Computed values

* MoVNb₂Ta₂N₆ (space group P-6), uniaxially strained by +1% along [0001]: GGA-PBEsol V/N 10.8 Å³/atom
* BiO₂ (space group P4₂/mnm): DFT-LDA V/N 15.1 Å³/atom [experiment: BiO2 (P21/m): volume 23.80 Å³/atom (298 K, diffraction)]
* SrBaPI (space group R3m): GGA-PBEsol V/N 36.2 Å³/atom
* Zr₂PbBaO₆ (space group I-42m): r²SCAN V/N 14.5 Å³/atom
* GaK₂BO₄ (space group F-43m), at a pressure of 2.5 GPa: r²SCAN V/N 13.2 Å³/atom
* BiS2 (space group C2/m), -1% biaxial strain in the (001) plane: PBE+D3 V/N 24.2 Å³/atom
* LiSbO₃ (space group R-3): r2SCAN+D4 V/N 11.1 Å³/atom [experiment: LiSbO3 (Pnna): volume 10.78 Å³/atom (diffraction)]
* L10 RhTi, (110) biaxial strain, ε = -1%: revTPSS V/N 14.4 Å³/atom [experiment: unstrained RhTi (P4/mmm): volume 14.95 Å³/atom (diffraction)]
* ordered InP₀.₇₅Sb₀.₂₅ (space group Amm2): GGA-PBE V/N 28.8 Å³/atom
* PtSi₅C₅Sn (space group P3m1): GGA-PBEsol V/N 12.3 Å³/atom
* WTiC (space group P3m1): GGA-PBEsol V/N 12.3 Å³/atom
* ordered Ta₀.₆Nb₀.₄C (space group C2/m), uniaxially strained by +2% along [010]: r²SCAN V/N 11.3 Å³/atom
* Pd₆Eu₁₂Ge (space group Im-3): PBE+U V/N 31.8 Å³/atom
* ZnCuO₂ (space group P4mm): r2SCAN+rVV10 V/N 11.4 Å³/atom
* orthorhombic Ca₃NAs, (010) biaxial strain, ε = +0.5%: PET-MAD-S 1.6 (machine-learned potential) V/N 21.5 Å³/atom [experiment: unstrained Ca3NAs (Pnma): volume 21.59 Å³/atom (diffraction)]
* Hg₂Cd₂STe₃ (space group Pm), (100) biaxial strain, ε = +1.2%: PBE+D3(BJ) V/N 32.6 Å³/atom
* VWC₂ (space group Pmm2), (001) biaxial strain, ε = +3%: optB88-vdW V/N 10.4 Å³/atom
* Ba2CoS2Br2 (space group I4/mmm), no spin: GGA-PBE V/N 27.3 Å³/atom
* Ni₂PtFe₉ (space group P4/mmm): GGA-PBEsol V/N 11.6 Å³/atom
* ordered Hf₀.₂₅Ti₀.₇₅O₂ (space group Amm2): GGA-PBEsol V/N 10.9 Å³/atom
* NiCe₂Si₃ (space group P-6m2): SevenNet-l3i5 (machine-learned potential) V/N 19.2 Å³/atom
* cubic PtRb₂I₆, (001) biaxial strain, ε = +1.5%: PET-MAD-S 1.6+D3(BJ) (machine-learned potential) V/N 39.1 Å³/atom [experiment: unstrained PtRb2I6 (Fm-3m): volume 39.20 Å³/atom (diffraction)]
* LiInO2 (space group I41/amd): PBEsol+D3(BJ) V/N 10.8 Å³/atom
* SnGe₂Si₃N₈ (space group Pm), uniaxially strained by -3% along [100]: SevenNet-0 (machine-learned potential) V/N 12.1 Å³/atom
* Mn₃Nb₂TaB₃ (space group Pmma): GGA-PBE V/N 11.2 Å³/atom
* ZnMg₅O₆ (space group P31m), (10-10) biaxial strain, ε = +2%: r²SCAN V/N 12.0 Å³/atom
* WSnO₅ (space group I4mm), at a pressure of 15 GPa: GGA-PBEsol V/N 16.0 Å³/atom
* HfS2 (space group P63/mmc): r2SCAN+rVV10 V/N 22.2 Å³/atom
* SiS2-type BeCl₂, (100) biaxial strain, ε = -1%: MACE-MPA-0+D3(BJ) (machine-learned potential) V/N 22.3 Å³/atom [experiment: unstrained BeCl2 (Ibam): volume 22.58 Å³/atom (diffraction)]
* Zn3S2Se (space group P3m1), at 6 GPa: SevenNet-0 (machine-learned potential) V/N 19.7 Å³/atom
* MgCaSrBaSi₂O₈ (space group P3m1), uniaxially strained by -3% along [0001]: rigid-ion Morse (force field) V/N 12.9 Å³/atom
* TiN: PW91 V/N 9.6 Å³/atom [experiment: volume 9.49 Å³/atom (diffraction)]